First-principles data

Au₄NI (space group No. 119) was studied in GGA-PBEsol, where its calculated E_gap equals 0.00 eV. Within GGA-PBEsol, rhodochrosite (manganese carbonate) (remark: not the ground state) is found to have a calculated E_gap of 1.66 eV. Within HSE06@PBE, Li₄SrSe₂Br₂ (space group No. 123) is found to have a calculated E_gap of 3.70 eV. In experiments on LaAlO3 (rhombohedral perovskite, R-3c), the band gap is 5.5 eV (single crystal, 300 K, VUV optical absorption). Within GGA-PBE, cubic perovskite LAO is found to have a calculated E_gap of 3.56 eV. Within PBE0, ScBiO₂Se (space group No. 107) is found to have a calculated E_gap of 2.82 eV. In the lab, unstrained LuAu (CsCl type, Pm-3m) shows a band gap of 0 eV (a metal, no gap). Within revPBE+D3(BJ)+SOC, B2 LuAu (space group No. 221) (-3% biaxial strain parallel to (111)) is found to have a calculated E_gap of 0.00 eV. As measured, unstrained GaSb (zinc blende, F-43m) has a band gap of 0.72 eV (300 K, optical absorption). gallium antimonide (space group No. 59) (keeping the InSb lattice) was studied in GGA-PBE, where its calculated E_gap equals 0.00 eV. Within GGA-PBEsol, ordered TaAs₁.₅P₀.₅ (space group No. 8) is found to have a calculated E_gap of 0.00 eV. Experiment gives WMoS2Se2 (alloy, P63/mmc) an optical gap of 1.74 eV (nanostructure, UV-Vis absorbance). WMoS2Se2 (space group P-6m2) (at 2 GPa) was studied in LDA (VWN), where its calculated E_gap equals 0.58 eV. Within GGA-PBE, an isolated sheet of germanium selenide is found to have a calculated E_gap of 0.92 eV. Experiment gives Zn0.8Mg0.2O (alloy, wurtzite, P63mc) an optical gap of 3.75 eV (film, 300 K, nominal composition, Mg fraction 0.1725 by EDX, Tauc plot of absorption). Within GGA-PBEsol, MgZn4O5 (space group R3m) is found to have a calculated E_gap of 0.89 eV. ordered Si₂.₂₅Ge₀.₇₅N₄ (space group No. 1) (-1.5% biaxial strain parallel to (100)) was studied in HSE06@PBE, where its calculated E_gap equals 5.57 eV. Experiment gives unstrained MgF2 (P42/mnm) an optical gap of 11.8 eV (single crystal). Within PW91, rutile magnesium fluoride (+1% biaxial strain parallel to (001)) is found to have a calculated E_gap of 6.84 eV. Ag₅Ti₂F₁₃ (space group No. 12) ((001) in-plane biaxial strain of +1.5%, no out-of-plane cell relaxation) was studied in HSE06 hybrid DFT, where its calculated E_gap equals 3.68 eV. ZrTiSi2 (space group Pmmn) was studied in rSCAN, where its calculated E_gap equals 0.00 eV. Within r2SCAN meta-GGA, ordered Zr₀.₂Ti₀.₈N (space group No. 71) (-1% biaxial strain parallel to (001)) is found to have a calculated E_gap of 0.00 eV. An isolated sheet of YCI (biaxially strained in plane by -1.2%) was studied in GGA-PBE, where its calculated E_gap equals 0.00 eV. ScBa₂NbO₆ (space group No. 123) (+4.5% biaxial strain parallel to (001)) was studied in GGA-PBEsol (remark: doubtful), where its calculated E_gap equals 0.53 eV. ordered Hf₀.₅Zr₀.₅N (space group No. 123) (pressure: 6 GPa) was studied in RPBE, where its calculated E_gap equals 0.00 eV. Within PBE0@PBE, ordered Hf₀.₅Zr₀.₅O₂ (space group No. 65) (-3% biaxial strain parallel to (001)) is found to have a calculated E_gap of 6.56 eV. Experimentally, unstrained RbBr (rocksalt, Fm-3m) has a band gap of 7.4 eV. rubidium bromide (space group No. 221) (+2.25% shear, axes [001] and [110]) was studied in GW (G₀W₀@PBE), where its calculated E_gap equals 6.89 eV. Measurements on SrSnO3 (perovskite, Pnma) find an optical gap of 4.06 eV. cubic strontium stannate was studied in HSE06 hybrid DFT, where its calculated E_gap equals 2.69 eV. ordered Ge₀.₅Sn₀.₅O₂ (space group No. 65) was studied in GW (G₀W₀@PBEsol), where its calculated E_gap equals 2.13 eV. Within GW (G₀W₀@PBE), GaSBr (space group No. 59) (-3.6% strain along [010], no Poisson relaxation) is found to have a calculated E_gap of 2.20 eV.